Compound, Symmetry, Case, Functional, Remark, Result, measured
CuPt-ordered In0.5Ga0.5P(11-20) slab, "R3m, no. 160", 8.0 Å thick layer, rSCAN, -, EA 3.98 eV, -
fluorite cadmium fluoride(111) slab, "Fm-3m, no. 225", 12.5 Å thick layer, r2SCAN, -, theoretical smallest direct gap 4.130 eV, bulk CdF2 (Fm-3m): smallest direct gap 8.4 eV
orthorhombic BeCd2SSe2(010) slab, "Imm2, no. 44", 12.3 Å thick layer, PBE, -, mean nearest-neighbour (NN) spacing 2.351 Å; geometric slab thickness excluding atomic radii 10.20 Å; shortest interatomic distance 2.218 Å, -
rhombohedral ordered In0.4Ga0.2Al0.4N, "R3m, no. 160", "Pb atom occupying an In lattice site (site 2 of 2), 1/6 substitution", PBE, doubtful: it includes the strain energy of another functional's geometry, substitution energy 2.48 eV, -
B1 niobium carbide, -, "Si atom occupying a C lattice site, 6.25% Si-doped", PBEsol, -, "near-Fermi-level density of states (DOS, window half-width ≈ 0.4 eV) 0.364 states/eV per atom", -
monoclinic TiTaSi4, "P21/m, no. 11", "neutral Si vacancy defect (site 4 of 4), supercell size: 24 atoms", PBE, -, "near-Fermi-level density of states (DOS, window half-width ≈ 0.4 eV) 0.332 states/eV per atom", -
rhombohedral zinc silicon nitride, "R3m, no. 160", -, PW91, -, effective mass of electrons 0.21 mₑ, -
rock-salt InN, Fm-3m, -, PBEsol, -, volume per atom 12.6 Å³/atom, InN (P63mc): volume 15.39 Å³/atom (diffraction)
rhombohedral ordered Mg0.4Zn0.6O, "R3m, no. 160", "neutral Mg vacancy defect (site 2 of 2), supercell size: 30 atoms", LDA, -, theoretical widest DOS gap near the Fermi level EF 1.540 eV; theoretical energy gap between occupied and unoccupied states 0.000 eV, "Mg0.4Zn0.6O (alloy, wurtzite, P63mc): optical gap 4.35 eV (film, 298 K, approximate, excitonic absorption edge, barrier layers, optical transmittance)"
orthorhombic ZrPtSi2, "Pmn21, no. 31", "Zn atom occupying a Pt lattice site, 1/8 substitution", PBEsol, -, unit-cell parameter a 4.092 Å; unit-cell parameter b 5.726 Å; c-axis length 5.280 Å; average distance from the dopant site to its 7 nearest neighbors 2.636 Å; relative variation of the volume per atom 0.026 %, -
triclinic CuC2N2S2, "P-1, no. 2", -, PBE+D3(BJ), not the ground state, E_form 0.25 eV/atom, -
rhombohedral PbCdSSe(11-20) slab, "R3m, no. 160", 6.0 Å thick layer, HSE06@PBE, -, theoretical smallest direct gap 2.547 eV, -
AgO, P42/mmc, "B substituting for O, under -0.8% of biaxial strain in the (001) plane, 25% B", PBE+D3(BJ), "doubtful: the average over energy may be far from the value at the Fermi level itself, and can even change the other way", "near-Fermi-level density of states (DOS, window half-width ≈ 0.4 eV) 0.272 states/eV per atom", -
monoclinic TiVO4, "Pc, no. 7", -, PBE, -, unit-cell parameter a 5.494 Å; unit-cell parameter b 4.607 Å; c-axis length 5.454 Å, -
RuIr, C2/m, "(100) surface, 13.2 Å film", PBEsol, -, surface energy per unit area 2.78 J/m², -
KO3Br, R3m, "(11-20) surface, 8.9 Å film", PBEsol, -, EA 2.44 eV, -
trigonal B2NP(11-20) slab, "P3m1, no. 156", 7.2 Å thick layer, HSE06@PBE, -, theoretical energy gap 1.83 eV, -
CuPt-ordered GaP0.5As0.5, -, "Te atom occupying an As lattice site, 1/7 substitution", PBE+D4, doubtful: it includes the strain energy of another functional's geometry, substitution energy 0.92 eV, -
2H-tin disulfide, "P-3m1, no. 164", "2D sheet, 3 monolayers", PBE+D3, -, ionization energy 6.91 eV, "SnS2 (P-3m1): ionisation energy 6.44 eV (single crystal, 300 K, slight surface contamination, possible band bending, XPS)"
trigonal ordered Sc0.25In0.25Al0.5N(11-20) slab, "P3m1, no. 156", 8.3 Å thick layer, HSE06, -, ionization energy 5.34 eV, -
monoclinic ordered Ge0.75Si0.25O2, "C2, no. 5", "neutral O vacancy defect (site 1 of 4), supercell size: 24 atoms, reference: pure elements", SevenNet-0 (machine-learned potential), -, ΔEf 3.43 eV, -
chromium dioxide, -, "(001) slab, about 7 Å thick, with selenium in place of the outermost oxygen", PBEsol, -, mean nearest-neighbour (NN) spacing 1.909 Å; separation of the outermost nuclei along the surface normal 8.046 Å; shortest interatomic distance between a substituted site and the remainder of the film 2.165 Å, -
monoclinic arsenic triselenide, "P21/c, no. 14", "2D sheet, 2 monolayers", PBE+D3(BJ), -, theoretical energy gap 1.09 eV, "bulk As2Se3 (P21/c): optical gap 2.1 eV (crystalline, absorption energy)"
Hf2TiVN4, P2/m, -, r2SCAN, -, "near-Fermi-level density of states (DOS, window half-width ≈ 0.4 eV) 0.289 states/eV per atom; max. atomic spin moment ms 1.647 Bohr magnetons", -
monoclinic ordered W0.6Mo0.4(100) slab, "C2/m, no. 12", 13.0 Å thick layer, PBE, -, theoretical energy gap 0.00 eV, -
trigonal PbSbAsO6(11-20) slab, "P312, no. 149", 7.7 Å thick layer, LDA, -, EA 5.10 eV, -
chalcopyrite silver indium sulfide, -, "Mg atom occupying an Ag lattice site, 1/8 substitution", r2SCAN, -, substitution energy -1.54 eV, -
cubic BeAlB, "F-43m, no. 216", -, PBE+D3(BJ), -, theoretical energy gap 0.00 eV, -
B3 titanium carbide, -, "neutral Ti interstitial, supercell size: 54 atoms", r2SCAN, doubtful, total magnetic moment per cell 3.999 Bohr magnetons, -
C49 hafnium disilicide(001) slab, "Cmcm, no. 63", 5.5 Å thick layer, vdW-DF, doubtful: it includes the strain energy of another functional's geometry, surface energy per unit area 1.45 J/m², -
monoclinic ordered CdS0.25Se0.75, "Cm, no. 8", "neutral Se-on-S antisite, supercell size: 32 atoms", PBEsol, -, average nearest-neighbor outward relaxation at the defect site 0.082 Å; maximum displacement of a host atom from its unrelaxed position 0.111 Å, -
tetragonal Ta2VC3(110) slab, "I4/mmm, no. 139", 8.7 Å thick layer, PBE, doubtful: it includes the strain energy of another functional's geometry, surface energy per unit area 1.41 J/m², -